Simulation summary

Pt2Si in I4/mmm | PBEsol | unit-cell edge length a: 3.930 angstrom | length of lattice vector c: 5.943 angstrom | density ρ: 15.13 g/cc | avg. NN distance rNN: 2.464 angstrom | smallest first-neighbour distance of platinum: 2.464 angstrom | d_max from Pt to its first coordination shell: 2.972 angstrom; vs experimental value: a = 3.933, c = 5.91 Å (α, ZrH2 type, at 34 at.% Si), density = 16.268 g/cm³ (X-ray)
trigonal PbSi2 in No. 156 | r²SCAN | DOS near EF (about ±0.2 eV): 0.064 states/eV per atom
cubic SrVO3 in Pm-3m, -0.5% biaxial strain in the (111) plane | PBEsol | unit-cell edge length a: 3.803 angstrom | density ρ: 5.634 g/cc | avg. NN distance rNN: 2.057 angstrom | smallest first-neighbour distance of oxygen: 1.901 angstrom | d_max from O to its first coordination shell: 1.901 angstrom | relative change in the (111) interplanar spacing: 0.333 %; vs experimental value: unstrained SrVO3 (Pm-3m): a = 3.842 Å (powder X-ray diffraction)
PdSe2 in Pa-3, -0.5% biaxial strain in the (111) plane | MACE-MPA-0 (machine-learned potential) | energy relative to the unstrained structure: 0.331 meV atom⁻¹ | average in-plane stress (tensile positive): -0.523 GPa
cubic BaCl2 in Fm-3m | LDA (remark: doubtful: it includes the strain energy of another functional's geometry) | total energy with respect to the Pnma structure: 4.03 meV atom⁻¹
Zr3Ge3N8 in R3, +2.4% biaxial strain in the (0001) plane | SevenNet-l3i5 (machine-learned potential) (remark: doubtful: it relaxed to a cell whose proportions differ from the given one's by over 8%) | average volume per atom: 13 Å3/atom
monoclinic ZrO2 in No. 14 | PBEsol | average volume per atom: 12 Å3/atom; vs experimental value: volume = 11.72 Å³/atom (diffraction)
rhombohedral CSi7 in No. 146, +1.6% biaxial strain in the (0001) plane | Tersoff (force field) | average volume per atom: 16 Å3/atom